Pt2PaGd (Amm2)
functional: r2SCAN
calculated bandgap: 0.00 eV

AlGaLa2O6 (R-3)
functional: r2SCAN
clamped-ion permittivity ε∞ computed with the r2SCAN functional: 4.48

Co4MnSc (P63mc)
functional: r2SCAN
theoretical density: 7.17 g/cm^3
cohesive energy: 4.60 eV atom⁻¹
electronic DOS g(EF): 0.76 per eV per atom

Cs2HgSn (Cmcm)
functional: r2SCAN
volume: 47.6 Å^3/atom

PbTlNaO2 (C2/m)
functional: HSE06
calculated smallest direct band-gap energy Eg,dir: 2.20 eV

YNbF8 (P42/mmc)
functional: PBE
calculated bandgap: 3.83 eV

As8S9Cl2 (P1)
functional: r²SCAN+D4
formation energy: -0.22 eV atom⁻¹

AgNaS (Cmcm)
functional: a fit to the RPA's screening (on r²SCAN's bands)
reciprocal screening length: 1.23 Å⁻¹

Co2O3H3Br (R-3m)
functional: r2SCAN
theoretical density: 4.06 g/cm^3
formation energy with respect to competing phases: -5 meV atom⁻¹
cohesive energy: 3.96 eV atom⁻¹

PtIr3Eu2Si4 (P-4m2)
functional: PBE
bulk elastic modulus: 137 GPa

LaYSi4 (I-4m2)
functional: r2SCAN
theoretical density: 4.58 g/cm^3
formation energy with respect to competing phases: 45 meV atom⁻¹
cohesive energy: 5.08 eV atom⁻¹
electronic DOS g(EF): 0.46 per eV per atom

Mg2HgSb2 (P3m1)
functional: r²SCAN+rVV10
shear modulus: 12 GPa
E-modulus: 33 GPa

FeCl3 (P-62c)
functional: r²SCAN+rVV10
maximum atomic magnetic moment μ_max: 3.89 Bohr magnetons
volume magnetization μ0M: 0.00 T
FM stabilisation energy against the most favourable competing order: -111.3 meV per magnetic atom
observed: FeCl3 (R-3): ordered moment 4.3 μB (for Fe, 4.2 K, neutron diffraction)

WPbBa2O6 (C2/m)
functional: r2SCAN
net magnetic moment μ: 0.00 μB per atom

MoV3O6 (R3)
functional: r²SCAN+U
theoretical density: 5.40 g/cm^3
formation energy with respect to competing phases: 13 meV atom⁻¹

Fe2Sr2O5 (Pmc21)
functional: r2SCAN
maximum atomic magnetic moment μ_max: 3.74 Bohr magnetons
volume magnetization μ0M: 0.00 T
FM stabilisation energy against the most favourable competing order: -285 meV per magnetic atom
observed: Fe2Sr2O5 (Pnma): ordered moment 4.5 μB (for Fe, 77 K)